First-principles data

With DFT (PBE), we obtain for aluminum antimonide (space group F-43m) a volume of 30.2 Å³ per atom. Experimentally, it has a volume of 28.86 Å³/atom (diffraction).
With optB88-vdW, we obtain for hexagonal tungsten disulfide (under biaxial strain of +3% in the (0001) plane, other dimensions fixed) a directionally averaged hole effective mass (harmonic mean) of 0.625 mₑ, a strain energy of 29.21 meV atom⁻¹ and a mean in-plane stress (negative in compression) of 7.950 GPa. Experiment gives WS2 (single layer, P63/mmc) a hole mass of 0.39 m_e (monolayer, film, 300 K, parabolic fit of ARPES bands).